At the DFT (PBE) level, MoWN<sub>2</sub> (space group P-3m1) (biaxial ε<sub>∥</sub> = +2.4%, (0001) plane) shows a mean atomic volume of 10.5 Å³/atom.
At the PET-OMat-S (machine-learned potential) level, AlIn<sub>3</sub>PSb<sub>3</sub> (space group R3m) shows a mean atomic volume of 25.6 Å³/atom.
At the DFT (PBE) level, MoTaZr<sub>2</sub>C<sub>4</sub> (space group C2/m) shows a mean atomic volume of 11.8 Å³/atom.
According to PET-MAD-S 1.6 (machine-learned potential), SnGe<sub>9</sub> (space group Imm2) (under uniaxial strain of +1.6% in the [001] direction) has a mean atomic volume of 24.3 Å³/atom.
At the DFT (PBE) level, Ag<sub>3</sub>LiO<sub>2</sub> (space group Ibam) (biaxial ε<sub>∥</sub> = +1%, (001) plane) shows a mean atomic volume of 14.7 Å³/atom. In the lab, unstrained Ag3LiO2 (Ibam) shows a volume of 14.10 Å³/atom (diffraction).
At the DFT-LDA level, Ge<sub>2</sub>Ga<sub>2</sub>S<sub>5</sub> (space group P-3m1) shows a mean atomic volume of 18.2 Å³/atom.
At the r2SCAN meta-GGA level, rock-salt NaCl (space group Fm-3m) (at 3 GPa) shows a mean atomic volume of 20.0 Å³/atom. Experiment gives NaCl (Fm-3m) at ambient pressure a volume of 22.43 Å³/atom (298 K, diffraction).
At the GFN1-xTB (tight binding) level, GaInN<sub>2</sub> (space group P3m1) (P = 2 GPa) shows a mean atomic volume of 14.7 Å³/atom.
According to PET-OMat-S (machine-learned potential), Ru<sub>3</sub>Si (space group Fm-3m) has a mean atomic volume of 13.7 Å³/atom.
According to DFT (PBEsol), Ni6BC2 (space group P-62m) has a mean atomic volume of 8.5 Å³/atom.
According to DFT (PBEsol), Pb3Ti2SnO9 (space group P4/mmm) (at 6 GPa) has a mean atomic volume of 12.2 Å³/atom.
At the DFT (PBEsol) level, Co2NiCu2 (space group P3m1) (-0.75% uniaxial strain along [0001]) shows a mean atomic volume of 10.7 Å³/atom.
At the rigid-ion Morse (force field) level, Sn<sub>3</sub>GeO<sub>8</sub> (space group Cmmm) (under uniaxial strain of -3% in the [001] direction) shows a mean atomic volume of 11.1 Å³/atom.
According to DFT (PBEsol), tantalum nitride (space group P6<sub>3</sub>mc) (P = 8 GPa) has a mean atomic volume of 12.4 Å³/atom. In experiments on TaN (P6/mmm) at ambient pressure, the volume is 11.28 Å³/atom (diffraction).
According to MS2, LuYAl2O6 (space group R32) has a mean atomic volume of 9.9 Å³/atom.
At the vdW-DF-cx level, MoCrO6 (space group Amm2) shows a mean atomic volume of 13.7 Å³/atom.
According to DFT (PBE), Sr2AlNbO6 (space group P4/mmm) has a mean atomic volume of 12.3 Å³/atom.
According to GFN1-xTB (tight binding), Ti<sub>5</sub>HfC<sub>2</sub>N<sub>2</sub> (space group C2) has a mean atomic volume of 11.7 Å³/atom.
According to MACE-MPA-0 (machine-learned potential), NbTi5C2N2 (space group C2) has a mean atomic volume of 11.8 Å³/atom.
According to DFT (PBE), SnGeSSe (space group R3m) has a mean atomic volume of 24.6 Å³/atom.
According to PET-MAD-S 1.6+D3(BJ) (machine-learned potential), Sn4Se3S5 (space group Cm) (+1.5% biaxial strain in the (001) plane) has a mean atomic volume of 24.5 Å³/atom.
At the MACE-MPA-0 (machine-learned potential) level, In<sub>2</sub>CuO<sub>4</sub> (space group Fd-3m) shows a mean atomic volume of 13.2 Å³/atom. When In2CuO4 (I4/mmm) is measured, the volume is 13.51 Å³/atom (diffraction).
According to PET-OMAD-S (machine-learned potential), Ge<sub>5</sub>SSe<sub>2</sub>Te<sub>2</sub> (space group Cm) (biaxial ε<sub>∥</sub> = -1.5%, (001) plane) has a mean atomic volume of 22.9 Å³/atom.
At the r²SCAN+rVV10 level, Sn<sub>3</sub>MgO<sub>4</sub> (space group Cm) shows a mean atomic volume of 15.9 Å³/atom.
At the GFN1-xTB (tight binding) level, vanadium nitride (space group P6<sub>3</sub>/mmc) (relaxed from P63/mmc) shows a mean atomic volume of 7.8 Å³/atom. Experimentally, VN (Fm-3m) has a volume of 8.77 Å³/atom (diffraction).
According to PBE+D3(BJ), Mg<sub>2</sub>SSe (space group P-4m2) (under uniaxial strain of +1.6% in the [001] direction) has a mean atomic volume of 24.0 Å³/atom.
According to PBE+D3(BJ), Sn<sub>3</sub>HfS<sub>7</sub>Se (space group P3m1) has a mean atomic volume of 22.7 Å³/atom.
According to DFT (PBEsol), TiSi<sub>2</sub>O<sub>6</sub> (space group C2) (biaxial ε<sub>∥</sub> = -0.8%, (001) plane) has a mean atomic volume of 14.5 Å³/atom.
According to GFN1-xTB (tight binding), NiCo<sub>3</sub>Si<sub>8</sub> (space group C2/m) has a mean atomic volume of 13.9 Å³/atom.
According to MACE-MPA-0 (machine-learned potential), Ga<sub>2</sub>Mn<sub>2</sub>Ca (space group I4/mmm) has a mean atomic volume of 18.6 Å³/atom.
At the CHGNet 0.3.0 (machine-learned potential) level, MoHfO<sub>5</sub> (space group I4mm) shows a mean atomic volume of 19.4 Å³/atom.
According to DFT-LDA, rock-salt TiN (space group Fm-3m) has a mean atomic volume of 9.1 Å³/atom. Experiment gives it a volume of 9.49 Å³/atom (diffraction).